DFT results

According to r2SCAN+rVV10, trigonal Na3O18Sb3Te2W [#143] has a formation energy from the elements of -1.7 eV per atom.

At the r2SCAN+rVV10 level, tetragonal Cs3Bi2Sb5 (cesium bismuth antimonide) [#76] shows a formation energy from the elements of -0.4 eV per atom.

According to r2SCAN, orthorhombic Ba2MgTe3 (barium magnesium telluride) [#62] has a formation energy from the elements of -1.8 eV per atom.

According to r2SCAN+U, MnNbBO5 [P-1] has a formation energy from the elements of -2.6 eV per atom.

According to r2SCAN, monoclinic CdAu2SnS4 (cadmium gold tin sulfide) [#13] has a formation energy from the elements of -0.4 eV per atom.

At the PBEsol level, tetragonal LaInTe (lanthanum indium telluride) [#129] shows a formation energy from the elements of -1.0 eV per atom.

According to HSE06, Be5Si2N6 [Pmma] has a formation energy from the elements of -1.2 eV per atom.

According to r2SCAN, tetragonal Ga4SnSb3 (gallium tin antimonide) [#121] has a formation energy from the elements of -0.1 eV per atom.

According to r2SCAN, cubic YOF [F-43m] has a formation energy from the elements of -4.2 eV per atom. When YOF (R-3m) is measured, the formation enthalpy is -1235 kJ/mol (powder, 298 K, oxide melt drop solution calorimetry).

According to r2SCAN, KBaMgGaSe4 [I-4] has a formation energy from the elements of -1.5 eV per atom.

At the optB86b-vdW level, half-Heusler PdSbSc shows a formation energy from the elements of -1.0 eV per atom.

According to r2SCAN+rVV10, trigonal Br6HfHg3Te2 [#164] has a formation energy from the elements of -0.9 eV per atom.

At the HSE06 level, trigonal GaNOZn [#156] shows a formation energy from the elements of -1.1 eV per atom.

According to r2SCAN+rVV10, monoclinic scandium pyrosilicate [#14] has a formation energy from the elements of -3.4 eV per atom.

At the r2SCAN+U level, orthorhombic manganese(II) orthogermanate [#55] shows a formation energy from the elements of -2.0 eV per atom.

According to r2SCAN, cubic Hf3Te (hafnium telluride) [#223] has a formation energy from the elements of -0.2 eV per atom.